Simulation summary

BaS2 (space group I4/mcm) (+1.5% biaxial strain in the (001) plane) was studied in hybrid DFT (HSE06), where its calculated E_g (direct) equals 2.771 eV.
Within GW (G₀W₀@HSE06), SiP (space group R-3m) is found to have a calculated E_g (direct) of 2.955 eV. Experiment gives SiP (Cmc21) a band gap of 1.71 eV.
Na2Pd3O4 (space group Immm) (-2% uniaxial strain along [001]) was studied in r²SCAN+D3(BJ), where its calculated E_g (direct) equals 0.634 eV.
CsAgHgSe2 (space group I-4m2) was studied in MS1, where its calculated E_g (direct) equals 0.485 eV.
BeHgZn2S4 (space group R3m) (-1.5% uniaxial strain along [1-100]) was studied in DD-RSH-CAM, where its calculated E_g (direct) equals 2.411 eV.
MgZn3Se2Te2 (space group P3m1) (at 8 GPa) was studied in BLYP+SOC, where its calculated E_g (direct) equals 0.737 eV.
Cd4BeSe2Te3 (space group Imm2) was studied in r²SCAN0, where its calculated E_g (direct) equals 2.417 eV.
AuIrSe2 (space group R-3m) was studied in LC-ωPBE, where its calculated E_g (direct) equals 7.035 eV.
Ga2GeTe (space group I-42d) (+2% biaxial strain in the (001) plane) was studied in hybrid DFT (HSE06), where its calculated E_g (direct) equals 0.761 eV, its energy relative to the unstrained structure equals 5.777 meV/atom and its mean in-plane stress σ_∥ (positive = tensile) equals 1.679 GPa.
Within GW (G₀W₀@HSE06), InSnS3 (space group P-31m) is found to have a calculated E_g (direct) of 2.158 eV.
RhAsSe (space group P2_13) (on the lattice of RhAsTe) was studied in DD-RSH-CAM, where its calculated E_g (direct) equals 1.437 eV.
Within r²SCAN+D4, H5NCl2 (space group Imm2) (at 8 GPa) is found to have a calculated E_g (direct) of 6.952 eV.
Within TASK, CaLu2O4 (space group Fd-3m) is found to have a calculated E_g (direct) of 5.890 eV.
SrTiO3 (space group P2_1/m) (+3% uniaxial strain along [001], other dimensions held) was studied in HISS, where its calculated E_g (direct) equals 6.685 eV. In experiments on unstrained SrTiO3 (perovskite, Pm-3m), the smallest direct gap is 3.75 eV (ellipsometry).
Within HLE17, ordered In0.75Ga0.25As (space group R3m) (on the lattice of In3GaP4) is found to have a calculated E_g (direct) of 0.284 eV. In experiments on unstrained In0.75Ga0.25As (alloy, F-43m), the band gap is 0.57 eV (13 K, photoluminescence).
Hg2Zn3S4Se (space group R3m) (on the lattice of Cd2Zn3S4Se) was studied in hybrid DFT (HSE06), where its calculated E_g (direct) equals 1.347 eV.
BaSrMgP2 (space group Cmc21) was studied in LDA+U, where its calculated E_g (direct) equals 1.146 eV.
Within revM11, ordered WS1.5Se0.5 (space group P3m1) is found to have a calculated E_g (direct) of 5.824 eV.
Within HSEsol, KLa2NbO6 (space group C2/m) (+2% biaxial strain in the (001) plane, other dimensions held) is found to have a calculated E_g (direct) of 5.264 eV, an energy relative to the unstrained structure of 9.407 meV/atom and a mean in-plane stress σ_∥ (positive = tensile) of 4.621 GPa.
AlN (space group R3m) (-0.8% uniaxial strain along [0001]) was studied in hybrid DFT (HSE06), where its calculated E_g (direct) equals 5.608 eV. As measured, AlN (F-43m) has a smallest direct gap of 5.93 eV (film, spectroscopic ellipsometry).
Mg2Al2S3Te2 (space group P-3m1) (at 1.5 GPa) was studied in TASK, where its calculated E_g (direct) equals 4.194 eV.
RbMgSbI6 (space group P312) (at 6 GPa) was studied in hybrid DFT (HSE06), where its calculated E_g (direct) equals 2.770 eV.
GaAl3N4 (space group R3m) was studied in evGW@r²SCAN, where its calculated E_g (direct) equals 5.205 eV. In experiments on GaAl3N4 (alloy, P63mc), the band gap is 5.2 eV (film, doped, 295 K, photoluminescence).
B2NP (space group I-42d) was studied in hybrid DFT (HSE06), where its calculated E_g (direct) equals 3.350 eV.
In3AlP2As2 (space group Amm2) (+1.5% uniaxial strain along [001]) was studied in hybrid DFT (HSE06), where its calculated E_g (direct) equals 1.224 eV, its energy relative to the unstrained structure equals 1.167 meV/atom and its uniaxial stress (tension positive) equals 0.991 GPa.
Sr3GaPO3 (space group P6_3/mmc) was studied in r²SCAN+D4, where its calculated E_g (direct) equals 1.204 eV.
Within r²SCAN+rVV10, W3Se2Te4 (space group P-6m2) (-0.8% uniaxial strain along [0001]) is found to have a calculated E_g (direct) of 0.455 eV.
Within hybrid DFT (HSE06), Cd5Hg3S8 (space group P3m1) (-1% biaxial strain in the (0001) plane) is found to have a calculated E_g (direct) of 1.222 eV, an energy relative to the unstrained structure of 1.594 meV/atom and a mean in-plane stress σ_∥ (positive = tensile) of -0.998 GPa.
CaMgS2 (space group P4/mmm) was studied in DD-r²SCANH, where its calculated E_g (direct) equals 4.128 eV.
Within r²SCANh, Ca2Cd2AsS2Cl (space group Imm2) (on the lattice of Ca2Mg2AsS2Cl) is found to have a calculated E_g (direct) of 1.772 eV.
Within hybrid DFT (HSE06), Sn5Si7 (space group P3m1) (remark: doubtful: the k-points may have missed a band edge, or a crossing of bands) is found to have a calculated E_g (direct) of 0.233 eV.
Within mTASK, NaCaTeI (space group R3m) is found to have a calculated E_g (direct) of 4.889 eV.